DFT results

Y replacing Sr (9-fold site) in Sr₄Ti₃O₁₀ in I4/mmm, #139 (doped with 25% yttrium) was studied in PBEsol (remark: doubtful), where its calculated width of the largest electronic gap close to E_F equals 2.057 eV. Measurements on Sr4Ti3O10 (I4/mmm) find a band gap of 3.39 eV (film, 49.3 nm, in the basal plane, ellipsometry and reflectivity).

Neutral antisite Sc on the Mg sublattice (site 1 of 2) in Mg₃Sc₄Hf in P4/mmm, #123 (32-atom simulation cell) was studied in r2SCAN, where its N(E) within ~0.4 eV of E_F equals 1.055 states/eV per atom.